* c-zirconium(IV) nitride [I$\bar{4}$3d], compare: structure: PBE band gap in PBE 0.70 eV [measured: band gap 1.6 eV (cubic (c-Zr3N4))]
* tetragonal O$_{5}$Ti$_{4}$ [I4/m], compare: mixture: PBE band gap in PBE 0.00 eV
* cubic Cu$_{2}$MgO$_{4}$ [Fd$\bar{3}$m], compare: mixture: PBE band gap in PBE 0.00 eV
* cubic AuGeLu [F$\bar{4}$3m], compare: structure: PBE band gap in PBE 0.00 eV
* AcPtAl [P213], compare: elements: PBE band gap in PBE 0.00 eV
* LaRu3B2 [P6/mmm], compare: mixture: PBE band gap in PBE 0.00 eV
* δ-titanium nitride, compare: elements: PBE band gap in PBE 0.00 eV [measured: band gap 0 eV (rock-salt (B1), a metal, no gap)]
* rhombohedral F$_{3}$KPb [R3c], compare: mixture: PBE band gap in PBE 3.92 eV
* monoclinic CsH$_{8}$Tc [Cc], compare: mixture: PBE band gap in PBE 3.53 eV
* monoclinic Ca$_{2}$(OH)$_{4}$·3H$_{2}$O [C2], compare: mixture: PBE band gap in PBE 4.76 eV
* orthorhombic LuFeO3 [Pnma], compare: mixture: PBE band gap in PBE 0.59 eV [measured: optical gap 2.06 eV (taking the gap as direct, at an unstated temperature, from a Tauc plot of absorbance, on a powder)]